{"compound": "rhombohedral V2Ag4GaSi", "space_group": "R-3m", "system": "keeping the Mn2Ag4GaSi lattice", "method": "LDA", "magnetic moment per atom [μ_B/atom]": 0.58}
{"compound": "tetragonal indium(II) sulfide", "space_group": "I4/mcm", "method": "PBEsol", "density [g/cm^3]": 5.100, "average nearest-neighbor distance ⟨dNN⟩ [Å]": 2.682, "a-axis lattice constant [Å]": 7.655, "cell length c [Å]": 6.528, "average S-site bond length (2 nearest neighbors) [Å]": 2.489, "experiment": "InS (Pnnm): density = 5.18 g/cm³"}
{"compound": "h-boron nitride", "system": "-2% (0001) biaxial strain", "method": "rev-vdW-DF2", "a-axis lattice constant [Å]": 2.461, "cell length c [Å]": 6.564, "density [g/cm^3]": 2.393, "average nearest-neighbor distance ⟨dNN⟩ [Å]": 1.421, "minimum first-shell distance around B [Å]": 1.421, "largest B–ligand distance in the first coordination shell [Å]": 1.421, "experiment": "unstrained BN (graphite-like, P63/mmc): density = 2.25 g/cm³ (crystal specific gravity); unstrained BN (hexagonal, graphite-like, P63/mmc): a = 2.504, c = 6.674 Å"}
{"compound": "monoclinic Ge3Si3N8", "space_group": "Pm", "system": "+0.5% [001] uniaxial strain", "method": "HSE06@PBE", "computed lowest direct band-gap energy E_dir [eV]": 4.723}
{"compound": "orthorhombic Mg3HgO4", "space_group": "Cmmm", "system": "-2.25% (100) biaxial strain", "method": "PET-OMAD-S (machine-learned potential)", "average volume per atom [Å³ per atom]": 10.5}
{"compound": "orthorhombic InBiF4", "space_group": "Cmmm", "method": "SevenNet-l3i5 (machine-learned potential)", "lowest optical-branch frequency at the BZ center (negative for an imaginary mode) [cm-1]": -57.41}
{"compound": "trigonal ScAlBN3", "space_group": "P3m1", "method": "PBE", "density [g/cm^3]": 3.321, "average nearest-neighbor distance ⟨dNN⟩ [Å]": 1.780, "a-axis lattice constant [Å]": 3.089, "cell length c [Å]": 15.10, "average Sc-site bond length (4 nearest neighbors) [Å]": 2.029}
{"compound": "trigonal SnSi5", "space_group": "P3m1", "method": "GFN1-xTB (tight binding)", "Voigt–Reuss–Hill shear modulus [GPa]": 35.68, "E_VRH [GPa]": 92.54, "elastic modulus C11 [GPa]": 125.6, "elastic modulus C12 [GPa]": 51.11, "elastic modulus C13 [GPa]": 44.75, "elastic modulus C33 [GPa]": 152.3}
{"compound": "NiPt3Si4", "space_group": "Pm", "method": "SevenNet-0 (machine-learned potential)", "bulk modulus [GPa]": 163}
{"compound": "15R-ZnS", "space_group": "R3m", "method": "LDA", "ΔE (vs. P63mc phase) [meV per atom]": 0.42}
{"compound": "CsCl-type nickel monoaluminide", "method": "PBEsol", "bulk modulus [GPa]": 173, "experiment": "bulk modulus = 158 GPa"}
{"compound": "orthorhombic FeReO3F2", "space_group": "Cmcm", "method": "PBE+U", "ΔHf [eV/atom]": -2.17}
{"compound": "trigonal ZrSn4S10", "space_group": "P-3m1", "method": "HSE06@PBE", "computed lowest direct band-gap energy E_dir [eV]": 2.364}
{"compound": "GeSi5N8", "space_group": "Pm", "system": "+1.6% biaxial strain in the (010) plane", "method": "GFN1-xTB (tight binding)", "effective mass of electrons [m_0]": 0.90}
{"compound": "CuZnO2", "space_group": "Pmma", "method": "LDA", "DOS within ~0.2 eV of EF [states/eV per atom]": 0.349}
{"compound": "hexagonal W3MoTe8", "space_group": "P-6m2", "method": "r²SCAN+rVV10", "remark": "doubtful", "reciprocal of the direction-averaged inverse hole effective mass [m_0]": 0.510}
{"compound": "tetragonal Ba4Zr3SnO12", "space_group": "P4/mmm", "system": "-1% (001) biaxial strain", "method": "r²SCAN", "remark": "without LO-TO splitting", "highest phonon wavenumber at q = 0 (without LO–TO splitting) [cm-1]": 706}
{"compound": "tetragonal magnesium hafnate", "space_group": "I4/mcm", "method": "SevenNet-0 (machine-learned potential)", "remark": "without LO-TO splitting", "highest phonon wavenumber at q = 0 (without LO–TO splitting) [cm-1]": 902}
{"compound": "14H-carborundum", "system": "-0.8% [1-100] uniaxial strain", "method": "GFN1-xTB (tight binding)", "reciprocal of the direction-averaged inverse hole effective mass [m_0]": 1.185, "experiment": "unstrained SiC (alpha, wurtzite, P63mc): hole mass = 1 m_e (300 K)"}
{"compound": "trigonal CrMoN2", "space_group": "P-3m1", "method": "PBE", "remark": "doubtful", "density [g/cm^3]": 7.988, "average nearest-neighbor distance ⟨dNN⟩ [Å]": 2.075, "a-axis lattice constant [Å]": 2.798, "cell length c [Å]": 5.396, "average Cr-site bond length (6 nearest neighbors) [Å]": 2.043}
{"compound": "hexagonal TaNbCo4", "space_group": "P-6m2", "system": "without spin polarization", "method": "LAK", "DOS within ~0.4 eV of EF [states/eV per atom]": 1.326}
{"compound": "monoclinic Ti4Si3Ge", "space_group": "P2/m", "method": "r²SCAN", "DOS within ~0.2 eV of EF [states/eV per atom]": 0.477}
{"compound": "HfSc3N4", "space_group": "Pm-3m", "system": "+1.5% uniaxial strain along [001]", "method": "PBE", "average volume per atom [Å³ per atom]": 11.6}
{"compound": "trigonal InGaNSb", "space_group": "P3m1", "system": "+1% (0001) biaxial strain", "method": "PBE", "DOS within ~0.2 eV of EF [states/eV per atom]": 0.194, "energy relative to the unstrained structure [meV per atom]": 1.576, "mean in-plane normal stress in the tension-positive convention [GPa]": 1.199}
{"compound": "Cd2SSe", "space_group": "P3m1", "system": "+1.5% uniaxial strain along [0001]", "method": "PBE", "a-axis lattice constant [Å]": 4.271, "cell length c [Å]": 7.112, "density [g/cm^3]": 4.963, "average nearest-neighbor distance ⟨dNN⟩ [Å]": 2.607, "minimum first-shell distance around Se [Å]": 2.662, "largest Se–ligand distance in the first coordination shell [Å]": 2.703}
{"compound": "InGaN2", "space_group": "P3m1", "system": "+0.5% biaxial strain in the (10-10) plane", "method": "PBE", "cell length c [Å]": 5.590, "density [g/cm^3]": 6.306, "average nearest-neighbor distance ⟨dNN⟩ [Å]": 2.021, "minimum first-shell distance around Ga [Å]": 1.951, "largest Ga–ligand distance in the first coordination shell [Å]": 2.057, "εzz (z normal to the (10-10) plane) [%]": -0.369}
{"compound": "tetragonal NbNiAl2", "space_group": "I-4m2", "system": "+1% [100] uniaxial strain", "method": "MACE-MPA-0 (machine-learned potential)", "average volume per atom [Å³ per atom]": 14.9}
{"compound": "trigonal BaMg2Bi2", "space_group": "P-3m1", "system": "-3% (0001) biaxial strain", "method": "PBE+D3(BJ)", "average volume per atom [Å³ per atom]": 32.0, "experiment": "unstrained BaMg2Bi2 (P-3m1): volume = 33.63 Å³/atom (diffraction)"}
{"compound": "orthorhombic Pb3Zr2TiO9", "space_group": "Amm2", "system": "-0.5% (001) biaxial strain", "method": "PBE", "average volume per atom [Å³ per atom]": 14.2}
{"compound": "hcp Al", "space_group": "P63/mmc", "method": "optB88-vdW", "DOS within ~0.2 eV of EF [states/eV per atom]": 0.436, "mean Fermi velocity ⟨vF⟩ [10⁵ m/s]": 14.73}
{"compound": "cubic Ta3VC4", "space_group": "Pm-3m", "system": "keeping the Hf3VC4 lattice", "method": "WC", "remark": "doubtful", "max. atomic spin moment ms [Bohr magnetons]": 0.000}
{"compound": "orthorhombic Sn3GeO8", "space_group": "Pmmm", "system": "-1.5% (001) biaxial strain", "method": "PBEsol", "reciprocal of the direction-averaged inverse hole effective mass [m_0]": 1.526, "mean in-plane normal stress in the tension-positive convention [GPa]": -9.025}